First-principles data

r2SCAN meta-GGA gives Lu2ZnSi2 in Immm a volume of 18.8 Å³ per atom.

DFT (PBEsol) predicts that monoclinic SnGe3STeSe2 in Pm (ordered Pm structure with 62% unlike-atom pairs) has a volume of 23.5 Å³ per atom.

As measured, MnNi2Sb (Fm-3m) has a volume of 13.50 Å³/atom (diffraction). DFT (PBEsol) predicts that Heusler MnNi2Sb in Fm-3m has a volume of 13.3 Å³ per atom.

DFT (PBEsol) predicts that monoclinic Lu3SbO3 in C2/m has a volume of 17.0 Å³ per atom.

DFT (PBEsol) predicts that MnRu5Sn6 in C2/m has a volume of 19.2 Å³ per atom.

rVV10 gives tetragonal O in I4/mmm a volume of 10.9 Å³ per atom.

LAK gives AgAlSiTe4 in I-4 (+2.4% uniaxial strain along [001]) a volume of 33.2 Å³ per atom.

MACE-MPA-0 (machine-learned potential) gives Pb4CdSe2Te3 in R3m a volume of 31.8 Å³ per atom.